Computed values

Calculations on HfNb2Mn (Immm, No. 71) with DFT (LDA) yield an average volume per atom of 16.1 Å³ per atom.
With HISS, we obtain for IrRh7 (Fm-3m, No. 225) an average volume per atom of 13.4 Å³ per atom.
With Tersoff (force field), we obtain for SiGe (P-6m2) (+1% biaxial strain in the (0001) plane) an average volume per atom of 21.6 Å³ per atom.
Calculations on ScTaB2 (Amm2) with SevenNet-l3i5 (machine-learned potential) yield an average volume per atom of 12.3 Å³ per atom.
With PET-OMAD-S (machine-learned potential), we obtain for Ru2CuAl (P4/mmm, No. 123) an average volume per atom of 12.8 Å³ per atom.
Calculations on In2Al5P3As4 (R3m) (-1.5% uniaxial strain along [0001]) with DFT (LDA) yield an average volume per atom of 22.5 Å³ per atom.
Calculations on Zn3V2O8 (P-1, No. 2) with DFT-PBEsol yield an average volume per atom of 12.3 Å³ per atom.
With DFT-HSE06, we obtain for CaPd2Sn (R-3m) an average volume per atom of 21.4 Å³ per atom.
With DFT-r2SCAN, we obtain for double half-Heusler Ti2Ni2InSb an average volume per atom of 17.1 Å³ per atom.
With PET-MAD-S 1.6 (machine-learned potential), we obtain for Li2Hg2PSb (R3m) (-0.5% uniaxial strain along [1-100]) an average volume per atom of 22.0 Å³ per atom.
In the lab, KAgC2N2 (P-31c) shows a volume of 23.02 Å³/atom (diffraction). With PET-OMAD-S (machine-learned potential), we obtain for KAgC2N2 (C2/m, No. 12) an average volume per atom of 23.5 Å³ per atom.
Calculations on Ti5CrSe6 (P-31m, No. 162) with MACE-MPA-0 (machine-learned potential) yield an average volume per atom of 17.5 Å³ per atom.
With vdW-DF2, we obtain for Na2MgSiSe4 (I-42m, No. 121) an average volume per atom of 25.5 Å³ per atom.
In the lab, WSi2 (I4/mmm) shows a volume of 13.48 Å³/atom (diffraction). Calculations on C40 WSi2 with SevenNet-0 (machine-learned potential) yield an average volume per atom of 13.7 Å³ per atom.
Calculations on MgZn4O5 (I4/m, No. 87) with DFT-r2SCAN yield an average volume per atom of 9.6 Å³ per atom.
Calculations on In5As4Sb (I-4) with PET-OMat-S (machine-learned potential) yield an average volume per atom of 30.9 Å³ per atom.